Calculated properties

Within DFT-LDA, GePtTi in P6₃/mmc is found to have an average volume per atom of 14.9 A^3/atom.

AlGaN₂ in Pmmn (P = 4 GPa) was studied in DFT-LDA, where its average volume per atom equals 8.6 A^3/atom.

Within r2SCAN+rVV10, Rh₂Ta₅ in I4/mmm is found to have an average volume per atom of 16.7 A^3/atom.

CuW₃ in Immm was studied in PET-OMat-S (machine-learned potential), where its average volume per atom equals 15.3 A^3/atom.

Within r2SCAN meta-GGA, Ni2Ga2Ge in P-3m1 is found to have an average volume per atom of 13.7 A^3/atom.

Within vdW-DF3-opt1, NiAs-type STi is found to have an average volume per atom of 14.5 A^3/atom. Experimentally, it has a volume of 15.18 Å³/atom (diffraction).

LaNi3Cu2 in P6/mmm (+2.4% biaxial strain in the (0001) plane) was studied in r2SCAN meta-GGA, where its average volume per atom equals 14.9 A^3/atom.

LaPtGe2Sn in I4mm was studied in r2SCAN-L, where its average volume per atom equals 22.4 A^3/atom.

Within DFT (PBEsol), AlAsGaP in R3m (-2% uniaxial deformation along [0001]) is found to have an average volume per atom of 21.2 A^3/atom.

Mg₅Se₄Te in R3m was studied in PET-OMat-S (machine-learned potential), where its average volume per atom equals 28.4 A^3/atom.

Within LDA+SOC, OV in R3̄m is found to have an average volume per atom of 8.3 A^3/atom. Experimentally, OV (Fm-3m) has a volume of 8.57 Å³/atom (diffraction).

As₂GaIn₃N₂ in Cm (biaxial ε_∥ = +1%, (010) plane) was studied in DFT (PBEsol), where its average volume per atom equals 19.9 A^3/atom.